Calculated properties

Formula; Symmetry; System; Functional; Remark; Result; measured
Cd3Hg2SeTe4; R3m, #160; -; N12-SX; -; calculated direct gap E_g,dir 0.543 eV; -
In4AlP4Sb; Imm2; (010) surface, 8.4 Å film; DFT-HSE06; -; calculated direct gap E_g,dir 1.276 eV; -
ZnIn4P4S (11-20); R3m, #160; 8.2 Å thick film; DFT-HSE06; -; calculated direct gap E_g,dir 2.006 eV; -
Zn2NBr; Pna21, #33; -; DFT-HSE06; -; calculated direct gap E_g,dir 3.342 eV; band gap 3.28 eV
cesium hexafluoroplatinate(IV); P-3m1, #164; (10-10) face, 10.7 Å thick film; DFT-HSE06; -; calculated direct gap E_g,dir 4.966 eV; -
AuAsTe4 (010); C2/m, #12; 6.3 Å thick film; BLYP; doubtful: the gap is so narrow that the bands may be crossed or inverted; calculated direct gap E_g,dir 0.046 eV; -
tetragonal CsAgCl2 (100); -; 12.4 Å thick film; DFT-HSE06; -; calculated direct gap E_g,dir 4.100 eV; -
Na3Sr3Sb2Bi (10-10); P-62m, #189; 7.1 Å thick film; HSEsol+SOC; -; calculated direct gap E_g,dir 0.524 eV; -
ordered Sc0.8Ga0.2N (010); Immm, #71; 8.9 Å thick film; SCAN+rVV10; -; calculated direct gap E_g,dir 0.965 eV; -
Cu2GeSSe2; Cmc21; (100) surface, 17.3 Å film; DFT-r2SCAN; -; calculated direct gap E_g,dir 0.544 eV; -
Cd3Hg2Se2Te3 (010); Cm, #8; 4.5 Å thick film; DFT-r2SCAN; -; calculated direct gap E_g,dir 1.895 eV; -
MgS2C2O6F6; R-3; -; HSE06+D3; -; calculated direct gap E_g,dir 9.075 eV; -
ordered In0.6Al0.4P; Cm, #8; -; HSEsol; -; "calculated direct gap E_g,dir 2.187 eV; m_h* (harmonic average over directions) 0.284 m_e"; In0.6Al0.4P (alloy, P63mc): band gap 2.23 eV (nanostructure, 300 K, photoluminescence)
InAl2P2Sb (11-20); P3m1, #156; 8.1 Å thick film; HSE12; -; calculated direct gap E_g,dir 1.875 eV; -
Cd4ZnS4Te; Imm2; -; HSE03; -; calculated direct gap E_g,dir 1.224 eV; -
Na5HCl4 (11-20); R-3m, #166; 7.8 Å thick film; HSEsol; -; calculated direct gap E_g,dir 4.133 eV; -